Formula & Space group & Case & Method & Remark & Result & experiment \\
\hline
monoclinic indium gallium aluminum nitride (In₂GaAlN₄) & Pm & - & HSE06@PBE & - & computed largest eigenvalue gap in the neighborhood of the Fermi level 1.831 eV; computed E_gap (HOMO-LUMO) 1.831 eV & - \\
TaMo2ReS8 & Pmm2 & neutral S vacancy (site 2 of 4), 24-atom cell, from the pure elements & rev-vdW-DF2 & - & formation enthalpy 3.26 eV & - \\
Ga3TeSe2 & Cm & sheet, 1 layer & PET-MAD-S 1.6+D3(BJ) (machine-learned potential) & - & cleaving energy 0.28 J m⁻² & - \\
rhombohedral ordered Sn₀.₁₂₅Ge₀.₈₇₅ & R3m & Ga_Ge (site 6 of 7), site fraction 1/28 & DFT-PBEsol & - & DOS within ~0.4 eV of E_F 0.103 states/eV per atom & - \\
Sc4AlN5 & C2/m & - & DFT-HSE06 & - & computed largest eigenvalue gap in the neighborhood of the Fermi level 1.237 eV; computed E_gap (HOMO-LUMO) 1.237 eV & - \\
Ni (nickel) & - & Au_Ni, site fraction 1/27 & DFT-PBEsol & - & substitutional energy 0.62 eV & - \\
orthorhombic HfZrS₂O₂ & Cmmm & - & DFT-PBE & - & atomic volume 17.2 Å3/atom & - \\
trigonal Ga₂AlBAs₄(112̄0) slab & P3m1 & 3.8 Å thick layer & PBE+D3(BJ) & - & VBM depth below vacuum 5.27 eV & - \\
cubic barium titanium tin oxide (Ba₂TiSnO₆) & Fm3̄m & Sb_Sn, site fraction 1/4 & DFT-PBE & doubtful & substitutional energy 1.42 eV & - \\
rhombohedral Ba₂SrTiMoO₈ & R3m & - & DFT-PBE & doubtful: the cell and its end members may not have kept one structure & mixing enthalpy with respect to R3m Ba₃TiMoO₈ and R3m Sr₃TiMoO₈ 13.47 meV atom⁻¹ & - \\
tetragonal LaCuOSe (lanthanum copper oxyselenide) & P4/nmm & (100) slab, 6.0 Å thick layer & DFT-r2SCAN & - & VBM depth below vacuum 3.30 eV & - \\
monoclinic Mn₂Fe₂Pt₅Ni₇ intermetallic & P2 & - & DFT-PBEsol & - & atomic volume 12.4 Å3/atom & - \\
ZrTiN2O & Cc & (010) surface, 5.4 Å film & DFT-PBEsol & doubtful: it includes the strain energy of another functional's geometry & specific surface energy 1.44 J m⁻² & - \\
hexagonal Rb₃Bi intermetallic & P6₃/mmc & (0001) slab, 17.4 Å thick layer & revPBE+D3(BJ) & doubtful: it includes the strain energy of another functional's geometry & specific surface energy 0.25 J m⁻² & - \\
InGaAl2N4 & Cm & neutral N-on-Ga antisite, 32-atom cell & optB88-vdW & - & computed largest eigenvalue gap in the neighborhood of the Fermi level 0.645 eV; computed E_gap (HOMO-LUMO) 0.645 eV & - \\
IrO2 & P42/mnm & - & vdW-DF-cx & - & DOS within ~0.4 eV of E_F 0.472 states/eV per atom & - \\
orthorhombic vanadium niobium oxide (VNbO₄) & Pmma & - & DFT (LDA) & - & magnetic moment per atom 0.31 μB/atom & - \\
orthorhombic ordered Zr₀.₇₅Ti₀.₂₅Se₂ & Pmm2 & - & PET-OMat-S+D3(BJ) (machine-learned potential) & - & atomic volume 24.7 Å3/atom & - \\
monoclinic potassium lithium niobium oxide (KLiNb₂O₆) & C2 & Zr_Nb (site 1 of 2), site fraction 1/6 & PET-OMat-S+D3(BJ) (machine-learned potential) & - & substitutional energy -0.45 eV & - \\
cubic ordered Sc₀.₂₅Al₀.₇₅N & Pm3̄m & - & DFT (LDA) & - & G_Hill 206.1 GPa; E_VRH 485.1 GPa; mixing enthalpy with respect to Fm3̄m ScN and Fm3̄m AlN 167.0 meV atom⁻¹; polycrystalline Poisson's ratio ν (Hill average) 0.177; isotropic aggregate V_P 11.14 km s⁻¹; transverse elastic wave velocity in the polycrystal 6.982 km s⁻¹ & - \\
monoclinic ordered NiAl₁.₅In₁.₅ & P2/m & - & vdW-DF-cx & doubtful: the cell and its end members may not have kept one structure & mixing enthalpy with respect to R3̄m NiAl₃ and R3̄m NiIn₃ 100.6 meV atom⁻¹ & - \\
tetragonal B₂PN & P4̄m2 & - & SevenNet-l3i5 (machine-learned potential) & - & mixing enthalpy with respect to F4̄3m BN and F4̄3m BP 472.0 meV atom⁻¹ & - \\
face-centered cubic cobalt & - & - & MEAM (force field) & - & atomic volume 11.1 Å3/atom & volume = 11.17 Å³/atom (diffraction) \\
cubic indium telluride (In₃Te₄) & Fd3̄m & neutral v_In (4-fold site), 28-atom host supercell, In-rich regime & DFT-r2SCAN & - & formation enthalpy -0.05 eV & - \\